DFT results

formula, symmetry, case, theory, average volume per atom [Å³ per atom], experiment
V2Zn5In, C222, -, HSE12s, 17, -
LaAgN, P4/nmm, -, r²SCAN, 19, -
SiBr4, I-42m, at a pressure of 1 GPa, PET-OMAD-S+D3(BJ) (machine-learned potential), 28, "SiBr4 (P21/c) at ambient pressure: volume 33.91 Å³/atom (147 K, diffraction)"
K2MgGeO4, I-4, -, vdW-DF-C09, 15, -
ordered Hg0.6Zn0.4Te, R3m, -, PET-MAD-S 1.6 (machine-learned potential), 33, -
orthorhombic NiGe, Pnma, +1% uniaxial deformation along [001], HSE, 13, unstrained NiGe (Pnma): volume 13.40 Å³/atom (diffraction)
BaSn3O4, P-62c, -, HSE, 20, -
Ta3Sc2Zn, P4/mmm, -, GGA-PBEsol, 18, -